DFT results

15R-zinc sulfide, -2.4% strain applied along the [11-20] axis by GGA-PBEsol -> volume per atom 19.0 Å^3/atom; vs expt.: unstrained ZnS (15-layer polytype, R3m): volume = 19.85 Å³/atom (diffraction)
perovskite potassium magnesium hydride, (001) biaxial strain, ε = -0.75% by GGA-PBEsol -> volume per atom 12.4 Å^3/atom; vs expt.: unstrained KMgH3 (Pm-3m): volume = 13.04 Å³/atom (diffraction)
pyrochlore indium germanate by GGA-PBE -> ΔEf -1.60 eV per atom
silicon phosphide, two-dimensional (2D) nanosheet by HSE06@PBE -> calculated band gap Eg 2.59 eV
tetragonal AlScLa2O6 [I4/m, #87] by MACE-MPA-0 (machine-learned potential) -> ΔEf -3.55 eV per atom
tetragonal TiLaO2S [P4/mmm, #123] by GGA-PBE -> ΔEf -2.53 eV per atom
orthorhombic zinc germanium nitride [Pna21, #33], cell parameters taken from ZnSiN2 by GGA-PBEsol (remark: without LO-TO splitting) -> maximum zone-center phonon frequency (no LO-TO splitting) 852 1/cm; vs expt.: unstrained ZnGeN2 (Pna21): highest zone-centre phonon = 785.9 cm⁻¹ (single crystal, polarized micro-Raman)
trigonal Cr2Mo2CN3 [P3m1, #156], (10-10) biaxial strain, ε = +1% by GGA-PBE (remark: doubtful) -> c-axis lattice parameter 10.94 Å, theoretical density 7.758 g/cc, average nearest-neighbor distance ⟨dNN⟩ 2.089 Å, shortest C–neighbor distance in the first coordination shell 2.051 Å, longest C bond length in the first coordination shell 2.186 Å, ε⊥ (normal to the (10-10) plane) -0.557 %
trigonal Zn2CdMg3Se6 [P3m1, #156], [1-100]–[0001] shear strain: +2.25% by MACE-MPA-0 (machine-learned potential) -> energy difference ΔE with respect to the unstrained lattice 0.634 meV atom⁻¹, shear stress σs 0.339 GPa
tetragonal Al2Ni4NbTi [P4/mmm, #123] by PET-OMat-S (machine-learned potential) -> C44 82.12 GPa
MgZn3S4 [Pm-3m], at 5 GPa by LDA -> calculated band gap Eg 0.00 eV; vs expt.: Zn0.75Mg0.25S (alloy, P63mc): band gap = 3.95 eV (film, 300 K, optical transmission)
rhombohedral TaBiSn2O6 [R-3, #148], cell parameters taken from Pb2BiTaO6 by GGA-PBEsol -> average electron effective mass 1.22 m0
Ho2O2S [P-3m1] by B3LYP -> magnetization M 1.60 μB per atom
γ′-AlPt3 by r²SCAN -> B0 249 GPa
hexagonal Co6LiB4 [P-6m2, #187] by GGA-PBE -> ΔEf -0.18 eV per atom
trigonal Zn3CaO4 [P3m1, #156] by MACE-MPA-0 (machine-learned potential) -> B0 106 GPa
trigonal MoW2 [P-3m1, #164], (0001) biaxial strain, ε = +1.5% by GGA-PBEsol -> electronic DOS in a window of about ±0.2 eV centered on the Fermi energy 0.508 states/eV per atom, mean Fermi velocity ⟨vF⟩ 7.626 10⁵ m/s, energy difference ΔE with respect to the unstrained lattice 11.54 meV atom⁻¹, mean in-plane stress (negative in compression) 7.782 GPa
cubic AlAgLi2 [Fm-3m, #225] by RPBE -> ΔEf -0.15 eV per atom
chalcopyrite magnesium silicon nitride by r²SCAN (remark: doubtful: it includes the strain energy of another functional's geometry) -> energy per atom referenced to the Pna21 structure 33.05 meV atom⁻¹
monoclinic Co6Fe5Ti [P2/m, #10] by LDA -> ΔEf -0.03 eV per atom
orthorhombic Pd3Fe [Pmmm, #47] by PET-OMat-S (machine-learned potential) -> volume per atom 14.7 Å^3/atom
GeSiN2O [P21], +1.5% biaxial strain in the (100) plane by PET-OMAD-S (machine-learned potential) -> volume per atom 13.2 Å^3/atom
Ge2CO6 [C2] by GGA-PBEsol -> average electron effective mass 0.52 m0
orthorhombic NiFeB [Ima2, #46] by LDA -> magnetization M 0.60 μB per atom
HfMn6Sn6 [P6/mmm], +1.5% uniaxial strain along [0001] by GGA-PBEsol -> electronic DOS in a window of about ±0.4 eV centered on the Fermi energy 0.552 states/eV per atom, near-EF spin polarization -2.71 %, largest local spin magnetic moment μ_spin 2.285 μ_B, energy difference ΔE with respect to the unstrained lattice 2.677 meV atom⁻¹, uniaxial tensile stress (negative in compression) 3.609 GPa; vs expt.: unstrained HfMn6Sn6 (P6/mmm): ordered moment = 2.18 μB (for Mn, at 2 K, by neutron diffraction)
3R-molybdenum disulfide, (0001) biaxial strain, ε = -0.75% by SevenNet-l3i5+D3(BJ) (machine-learned potential) -> lowest optical-branch frequency at the BZ center (negative for an imaginary mode) 249.4 1/cm
tetragonal MoWSi4 [P4/mmm, #123], -1% strain applied along the [110] axis by GGA-PBEsol -> strain averaged over the two transverse directions 0.137 %
cubic CrBaO3 [Pm-3m, #221], cell parameters taken from BaMoO3 by r²SCAN -> B0 111 GPa
trigonal Mo3WN4 [P-3m1, #164], (0001) biaxial strain, ε = +4.5% by optB88-vdW -> electronic DOS in a window of about ±0.2 eV centered on the Fermi energy 0.439 states/eV per atom
hexagonal Ca2SbH [P-6m2, #187], at 6 GPa by GGA-PBEsol -> average electron effective mass 1.11 m0
monoclinic AlInYN3 [P21, #4], [100]–[010] shear strain: +3.6% by PBE0 -> calculated smallest direct gap 4.035 eV
tetragonal Hf2PbBaO6 [P4/mmm, #123], (001) biaxial strain, ε = -1.6% by r²SCAN+SOC -> average electron effective mass 0.92 m0